DFT results

Within RPBE, LiLaSb₂ (P4/nmm) (remark: doubtful) is found to have a DOS within ~0.4 eV of EF of 0.243 states/eV per atom. Within rev-vdW-DF2, Zn substituting for Pt in PtAu4 (R-3m) (1 in 7) is found to have a DOS within ~0.4 eV of EF of 0.334 states/eV per atom. Within DFT (LDA), the Ge₂STe (0 1 0) surface (Cm) (10.0 Å thick film) is found to have a specific surface energy of 0.47 J m-2. Within DFT-PBEsol, Cu₃AgIn₃Sn (Pmm2) is found to have a DOS within ~0.4 eV of EF of 0.330 states/eV per atom. Within DFT-PBEsol, the (010) surface of In4P2AsSb (Cm) (8.6 Å film) is found to have an EA of 3.96 eV. the Ti₂CN (11-20) surface (R-3m) (6.0 Å thick film) was studied in PET-OMAD-S (machine-learned potential), where its specific surface energy equals 3.46 J m-2. 2H-silicon carbide (P6₃mc) was studied in r²SCAN+D4 (remark: doubtful: it includes the strain energy of another functional's geometry), where its E_form equals -0.38 eV per atom. As measured, SiC (3C, F-43m) has a formation enthalpy of -62.7 kJ/mol (298 K). Al4SbAs3 (P-43m) was studied in PBE+D3(BJ) (remark: doubtful: it includes the strain energy of another functional's geometry), where its excess enthalpy over a mechanical mixture of F-43m AlSb and F-43m AlAs equals 27.60 meV per atom. Within r²SCAN+D3(BJ), a 2D form of BiSbSeTe₂ (P2/m) (1-layer-thick film) is found to have an E_form of -0.21 eV per atom. Within DFT-HSE06, phosphorus at the oxygen position (P_{O}) (next to 1 Ge, 1 Si and 1 Ti) in SnGeTiSiO₈ (Imm2) (1 in every 24 substituted) is found to have a calculated largest energy gap near the Fermi level of 2.031 eV, a calculated highest occupied to lowest unoccupied eigenvalue gap of 2.031 eV, a net μ_spin per cell of 1 Bohr magnetons and a max. atomic spin moment ms of 0.392 Bohr magnetons. Within DFT-PBE, ilmenite zinc metastannate is found to have an a of 5.378 Å, a c-axis length of 14.29 Å, a volumetric mass density of 6.458 g/cm³, an average nearest-neighbour interatomic distance of 2.058 Å and a closest atom–atom distance of 2.055 Å. In experiments on it, a = 5.284, c = 14.091 Å (powder, X-ray diffraction). Within DFT-PBEsol, the delafossite copper indium oxide (10-10) surface (4.8 Å thick film) is found to have a specific surface energy of 1.46 J m-2. Within DFT-PBE, the Pb₂CGe (10-10) surface (P6₃mc) (7.1 Å thick film) is found to have a workfunction of 4.25 eV. the TiGeO₄ (1 0 0) surface (Pmn2₁) (7.3 Å thick film) was studied in rigid-ion Morse (force field), where its specific surface energy equals 2.39 J m-2. Within PBE0@PBE, Al₂Si₂O₇ (C2/c) is found to have a calculated energy gap of 7.96 eV. the body-centered cubic tantalum (1 1 1) surface (6.6 Å thick film) was studied in spline MEAM (force field), where its specific surface energy equals 3.48 J m-2. In experiments on Ta (Im-3m), the mean surface energy is 2.5 J/m² (at the melting point). Within DFT-PBE, a neutral manganese antisite on the lithium site (Mn_{Li}) in Li₂MgMn₃O₈ (R-3m) (supercell size: 28 atoms) is found to have an average outward displacement of the defect's nearest neighbors of -0.012 Å and a largest displacement of a host atom of 0.083 Å. Within DFT-PBEsol, ZrTaC₂ (R-3m) is found to have a V/N of 11.7 A^3/atom. The (11-20) surface of Ag (R-3m) (5.7 Å film) was studied in DFT-PBEsol, where its workfunction equals 4.26 eV. Measurements on Ag (phase not stated) find a work function of 4.26 eV (relatively uncertain value, photoemission). Mercury at the indium position (Hg_{In}) (site 2 of 2) in In₂GaSb₃ (P3m1) (1 in every 8 substituted) was studied in AM05, where its DOS within ~0.4 eV of EF equals 0.150 states/eV per atom. CoTi (Pm-3m) was studied in DFT-PBEsol, where its V/N equals 12.6 A^3/atom. Within HSE06@PBE, the HgZn₅Te₆ (0 1 0) surface (Cm) (6.5 Å thick film) is found to have a calculated energy gap of 2.22 eV. Bromine at the tellurium position (Br_{Te}) (next to 3 Sb) in InSbTe₃ (R3m) (16.7% Br doping) was studied in r²SCAN+D4, where its DOS within ~0.4 eV of EF equals 0.281 states/eV per atom. Within HSE06@PBE, a 2D form of gallium selenide (P-6m2) (4-layer stack) is found to have a calculated energy gap of 1.77 eV. In experiments on GaSe (trilayer, P-6m2), the band gap is 2.3 eV (few layers, film, 3 layers, scanning tunnelling spectroscopy). the IrNiSi₂ (0 1 0) surface (Pmc2₁) (11.9 Å thick film) was studied in DFT-PBE, where its DOS within ~0.2 eV of EF equals 0.354 states/eV per atom. A neutral Li-on-Cu antisite in Li2CuO2 (Immm) (25-atom cell, from the pure elements) was studied in DFT-PBE (remark: doubtful), where its E_f equals -1.91 eV. Within DFT-PBE, a neutral P interstitial in Ga3Al3P5As (P1) (24-atom cell) is found to have a largest displacement of a host atom of 0.740 Å. WGeSi (Cm) was studied in DFT-PBEsol, where its a equals 12.21 Å, its unit-cell edge length b equals 4.606 Å, its c-axis length equals 4.618 Å, its volumetric mass density equals 11.12 g/cm³, its average nearest-neighbour interatomic distance equals 2.626 Å and its conventional unit cell angle β equals 101.0 degrees. the B4 magnesium selenide (11-20) surface (6.3 Å thick film) was studied in HSE06@PBE, where its calculated direct gap Eg,dir equals 3.783 eV. Experimentally, bulk MgSe (zinc blende, F-43m) has a band gap of 4.05 eV (300 K). Within PBE+U, Na2NiF6 (Fm-3m) is found to have a V/N of 12.5 A^3/atom. Within PBEsol+D3(BJ), the Mg₂Zn₄S₃Te₃ (0 1 0) surface (Cm) (18.5 Å thick film) (remark: doubtful: it includes the strain energy of another functional's geometry) is found to have a specific surface energy of 0.46 J m-2. Within MACE-MPA-0+D3(BJ) (machine-learned potential), GeHfO₄ (P6₃mc) is found to have a V/N of 25.4 A^3/atom. When GeHfO4 (I41/a) is measured, the volume is 10.34 Å³/atom (diffraction).